Computed values

## GGG (Ga5Gd3O12)
rev-vdW-DF2 results
mean atomic volume: 12.0 A^3/atom
experimental value: volume 11.87 Å³/atom (diffraction)

## hexagonal InSc3 (P63/mmc, no. 194)
vdW-DF-cx results
magnetic moment: 0.35 μB/atom
experimental value: saturation moment per atom 0.03 μB

## CuCs2Cl4 (Pnma, no. 62)
r²SCAN results
elastic constant C33: 24.6 GPa
elastic constant C44: 1.5 GPa
elastic constant C66: 3.8 GPa

## Li2MoO4 (R-3)
rVV10 results
heat of formation: -2.34 eV per atom
experimental value: formation enthalpy -363.36 kcal/mol (298 K)

## tetragonal KN3
RPBE results
remark: of the electrons alone, at long wavelengths
index of refraction: 1.52
linear birefringence: 0.206
experimental value: size of the birefringence 0.14 (at 589 nm, approximate value)

## L12 AlZr3
vdW-DF2 results
spin moment per Zr atom: 0.00 μ_B

## malayaite (SnCaSiO5)
LAK results
mean atomic volume: 12.4 A^3/atom
experimental value: volume 12.16 Å³/atom (diffraction)

## CuCa2O3 (Immm, no. 71)
BLYP results
lattice parameter a: 3.331 angstrom
length of lattice vector b: 3.865 angstrom
unit-cell edge length c: 12.297 angstrom
experimental value: a = 3.259, b = 3.779, c = 12.239 Å (diffraction, on the paper's own axes)

## tetragonal scheelite VBiO4
B3LYP results
calculated energy band gap: 3.82 eV

## cerussite (PbCO3)
PET-MAD (a learned potential that was trained on r²SCAN), at its own relaxed structure and not DFT's results
heat of formation: -1.50 eV per atom
experimental value: formation enthalpy -699.1 kJ/mol (orthorhombic, 298 K)

## half-Heusler SnPdHf
r²SCAN results
calculated smallest valence-to-conduction band separation at the same k-point: 1.56 eV

## cubic LiI
LDA results
K0: 26 GPa
experimental value: bulk modulus 18.83 GPa (298 K, adiabatic)

## KTaO3 (Pm-3m)
BLYP results
clamped-ion dielectric permittivity ε(∞): 5.38
experimental value: electronic permittivity 4.3 (single crystal, infrared reflectivity)

## HfPbO3 (Pbam, no. 55)
HSE results
lattice parameter a: 5.885 angstrom
length of lattice vector b: 11.737 angstrom
unit-cell edge length c: 8.194 angstrom
experimental value: a = 5.858, b = 11.722, c = 8.225 Å (diffraction, on the paper's own axes)

## InAs
LAK results
K0: 52 GPa
experimental value: bulk modulus 59.2 GPa (4-coordinated)

## LiAlSi2O6 (C2/c)
rVV10 results
aggregate shear modulus: 76.2 GPa
polycrystalline elastic modulus E: 193 GPa
orientation-averaged Poisson's ratio: 0.265
elastic constant C11: 212 GPa
elastic constant C12: 88.7 GPa
elastic constant C13: 103 GPa
experimental value: shear modulus 72 GPa (spodumene, single crystal, 298 K, isotropic aggregate value), Poisson's ratio 0.26 (spodumene, isotropic Voigt-Reuss-Hill average from single-crystal elastic constants); LiAlSi2O6 (keatite type, P41212): Young's modulus 118 GPa (ceramic)